Calculated properties

Crystal & Symmetry & Case & Theory & Remark & Result & experiment \\
\hline
Ba5SSe4 & Immm & +2.4% uniaxial strain along [010] & optPBE-vdW & - & strain energy per atom 4.768 meV/atom; applied uniaxial stress (σ > 0 for tension) 1.721 GPa & - \\
BiSb$_{3}$P$_{4}$S$_{4}$ & P1 & - & rVV10 & - & average volume per atom 27 Å³/atom & - \\
ZnMg$_{3}$CdS$_{2}$Te$_{3}$ & Cm & -2.4% equibiaxial strain in (001), other strain components zero & DFT-r2SCAN & - & static dielectric constant 8 & - \\
YPSe$_{4}$ & P-1 & at 1 GPa & HSE06+D3 & - & theoretical band-gap energy 2.0 eV & - \\
CrB$_{4}$ & Immm & under biaxial strain of +1.6% in the (001) plane & DFT-PBEsol & without LO-TO splitting & highest phonon wavenumber at q = 0 (without LO–TO splitting) 950 1/cm & - \\
pyrite-type SnO$_{2}$ & Pa-3 & - & DFT-HSE06 & - & theoretical band-gap energy 2.7 eV & SnO2 (tetragonal): band gap = 3.6 eV (bulk value) \\
Cd$_{8}$SeTe$_{7}$ & P-42m & - & DFT-r2SCAN & - & orientationally averaged effective hole mass (harmonic average) 0.210 m0 & - \\
CaKI$_{2}$Br & Cmcm & - & DFT-PBEsol & - & longitudinal wave velocity of the polycrystalline aggregate 2.803 km s⁻¹; polycrystalline shear wave velocity 1.543 km s⁻¹; Debye temperature from elastic constants 154.7 K & - \\
PbTe & P6$_{3}$/mmc & +0.8% strain applied along the [11-20] axis & DFT-r2SCAN & without LO-TO splitting & highest phonon wavenumber at q = 0 (without LO–TO splitting) 107 1/cm & unstrained PbTe (rocksalt, Fm-3m): highest zone-centre phonon = 25.81 cm⁻¹ (single crystal, 100 K, inelastic neutron scattering) \\
RbCsHCl & R3m & - & DFT-r2SCAN & - & lowest optical-branch frequency at the BZ center (negative for an imaginary mode) 50.70 1/cm & - \\
Sb6S3Se2Te4 & Cm & - & HSE06+D3(BJ) & - & theoretical E$_{g}$^dir 0.526 eV & - \\
VWTe$_{4}$ & R3m & lattice fixed to that of WMoTe$_{4}$ & r2SCAN+rVV10 & - & average distance from each atom to its closest neighbor 2.708 angstrom; average of the 6 shortest interatomic distances from the V site 2.693 angstrom & - \\
MoTiGeC$_{3}$ & P3m1 & under biaxial strain of +1.6% in the (0001) plane & PET-MAD-S 1.6 (machine-learned potential) & - & strain energy per atom 4.205 meV/atom; average in-plane stress (tensile positive) 2.608 GPa & - \\
ScSnTe & P4/nmm & at 1 GPa & DFT (LDA) & - & average volume per atom 23 Å³/atom & - \\
GaZn$_{2}$La$_{3}$ & Cmmm & - & BEEF-vdW & - & enthalpy of formation -0.4 eV atom⁻¹ & - \\
SrSF$_{6}$ & C2 & - & PET-MAD-S 1.6+D3(BJ) (machine-learned potential) & - & average volume per atom 14 Å³/atom & - \\
HgCs$_{4}$P$_{2}$ & R-3m & - & DFT-r2SCAN & without LO-TO splitting & highest phonon wavenumber at q = 0 (without LO–TO splitting) 319 1/cm & - \\
SrGe$_{2}$Te$_{3}$ & P-3m1 & - & PET-OMat-S (machine-learned potential) & - & enthalpy of formation -0.6 eV atom⁻¹ & - \\
Al$_{4}$As$_{3}$Sb & Pmm2 & under biaxial strain of +1% in the (001) plane & DFT-HSE06 & - & theoretical band-gap energy 1.5 eV & - \\
AgK$_{2}$NaO$_{2}$ & I4/mmm & - & PET-OMat-S (machine-learned potential) & - & lowest optical-branch frequency at the BZ center (negative for an imaginary mode) -40.09 1/cm & - \\
Al$_{3}$GaAs$_{4}$ & P-43m & under biaxial strain of -3% in the (001) plane & DFT-HSE06 & - & theoretical E$_{g}$^dir 1.866 eV & unstrained Ga0.25Al0.75As (alloy, F-43m): smallest direct gap = 2.42 eV (300 K, Schottky barrier photoresponse) \\
AlIn & Pmmn & - & DFT-PBEsol & - & ρ 5.300 g/cm3; average distance from each atom to its closest neighbor 2.862 angstrom; a 2.957 angstrom; unit-cell parameter b 4.264 angstrom; lattice parameter c 7.048 angstrom; average of the 12 shortest interatomic distances from the Al site 3.165 angstrom & - \\
Cr$_{2}$Se$_{3}$S & Cm & - & r2SCAN+rVV10 & doubtful: it relaxed to a cell whose proportions differ from the given one's by over 8% & net magnetization 0.7 μB/atom & - \\
ZnPdLaCa & F-43m & - & revTPSS & - & electronic density of states near the Fermi level (within about 0.2 eV) 0.691 states/eV per atom; average band velocity magnitude at E$_{F}$ 4.670 10⁵ m/s & - \\
NaCuF2 & R-3m & - & mBEEF & doubtful & orientationally averaged effective hole mass (harmonic average) 6.621 m0 & - \\
BeSiP2 & I-42d & - & DFT-r2SCAN & - & lowest optical-branch frequency at the BZ center (negative for an imaginary mode) 197.8 1/cm; directionally averaged lattice thermal conductivity κ$_{L}$ at 300 K 123.3 W/(m·K); lattice thermal conductivity perpendicular to the c axis at 300 K 119.6 W/(m·K); lattice thermal conductivity in the c direction at 300 K 130.9 W/(m·K); lattice thermal conductivity (κ$_{xx}$ + κ$_{yy}$ + κ$_{zz}$)/3 at 300 K with one isotope per element 125.6 W/(m·K) & - \\
Ga$_{2}$PdPtTi$_{2}$ & P-6m2 & - & DFT-r2SCAN & - & B$_{0}$ 166 GPa & - \\
Au$_{3}$Cr & Pm-3m & - & vdW-DF2 & - & net magnetization 1.1 μB/atom & - \\
Al$_{3}$Ga$_{4}$InAs$_{8}$ & R3m & - & DFT-r2SCAN & - & CBM effective mass 0.07 m0 & - \\
Al$_{5}$P$_{3}$As$_{2}$ & R3m & under biaxial strain of +1.2% in the (0001) plane & DFT-PBEsol & - & strain energy per atom 3.220 meV/atom; average in-plane stress (tensile positive) 2.030 GPa & - \\
VMo2S4 & C2/m & - & OFR2 & not the ground state & electronic density of states near the Fermi level (within about 0.4 eV) 0.451 states/eV per atom; spin polarization ratio near the Fermi energy 20.95 %; maximum spin magnetic moment on a single atom 2.077 Bohr magnetons & - \\
CdCsSb & P6$_{3}$/mmc & - & rSCAN & - & theoretical band-gap energy 0.3 eV & - \\